NiTiMg$_2$K$_4$As$_4$ (space group I222) was studied in r2SCAN, where its average volume per atom equals 24.9 Å³/atom.
InGePS (space group P6$_3$mc) was studied in r²SCAN+rVV10, where its average volume per atom equals 24.1 Å³/atom.
Within vdW-DF3-opt2, Sn$_3$As$_2$ (space group R$\bar{3}$m) is found to have an average volume per atom of 25.9 Å³/atom.
MoWN (space group P$\bar{4}$2$_1$m) was studied in PBEsol, where its average volume per atom equals 11.8 Å³/atom.
Te$_3$O$_8$ (space group C2) was studied in HSE06, where its average volume per atom equals 13.5 Å³/atom.
PbNb$_6$Te (space group P4/nmm) was studied in r²SCAN+rVV10, where its average volume per atom equals 20.9 Å³/atom.
Sn$_4$Zn$_4$K$_7$Cs$_3$Te$_{17}$ (space group R3m) was studied in r²SCAN+rVV10, where its average volume per atom equals 39.8 Å³/atom.
ZrHfSe$_2$ (space group P$\bar{6}$m2) was studied in r2SCAN, where its average volume per atom equals 19.7 Å³/atom.
HgAgPd$_2$ (space group I4/mmm) was studied in PBEsol, where its average volume per atom equals 16.2 Å³/atom.
Within r2SCAN, Co5Ge2B (space group I4/mcm) is found to have an average volume per atom of 10.7 Å³/atom.
Within r²SCAN+rVV10, AlScMg$_{12}$Li$_2$O$_{16}$ (space group P4/mmm) is found to have an average volume per atom of 9.2 Å³/atom.
Within r2SCAN, Hf$_5$ScN$_5$ (space group C2/m) is found to have an average volume per atom of 12.6 Å³/atom.
Within revTPSS, Ti$_2$InO$_5$ (space group C2/m) is found to have an average volume per atom of 12.6 Å³/atom.
Sn$_2$Na$_2$Br$_3$Cl$_3$ (space group R3) was studied in r²SCAN+rVV10, where its average volume per atom equals 30.6 Å³/atom.
GaErRb$_2$F$_6$ (space group Fm$\bar{3}$m) was studied in r²SCAN+rVV10, where its average volume per atom equals 19.0 Å³/atom.
Within r2SCAN, GaNiMg$_2$ (space group F$\bar{4}$3m) is found to have an average volume per atom of 15.1 Å³/atom.
CoVB$_3$ (space group Cmcm) was studied in r2SCAN, where its average volume per atom equals 7.7 Å³/atom. When it is measured, the volume is 7.95 Å³/atom (diffraction).
Ti$_2$AlAsO$_8$ (space group C222) was studied in HSE06, where its average volume per atom equals 10.6 Å³/atom.
Within rev-vdW-DF2, Hf$_2$ZnN$_2$S$_2$ (space group R$\bar{3}$m) is found to have an average volume per atom of 14.8 Å³/atom.
RhAlO$_3$ (space group P6$_3$/mmc) was studied in r2SCAN, where its average volume per atom equals 9.8 Å³/atom.
Within r²SCAN+rVV10, Cs4Pd (space group P-6m2) is found to have an average volume per atom of 72.6 Å³/atom.
Within r2SCAN, AlGaZnS$_4$ (space group I$\bar{4}$) is found to have an average volume per atom of 20.9 Å³/atom.
BaBS$_3$ (space group P1) was studied in r²SCAN+rVV10, where its average volume per atom equals 25.0 Å³/atom.
LaTa3O6 (space group P63/mcm) was studied in r2SCAN, where its average volume per atom equals 13.6 Å³/atom.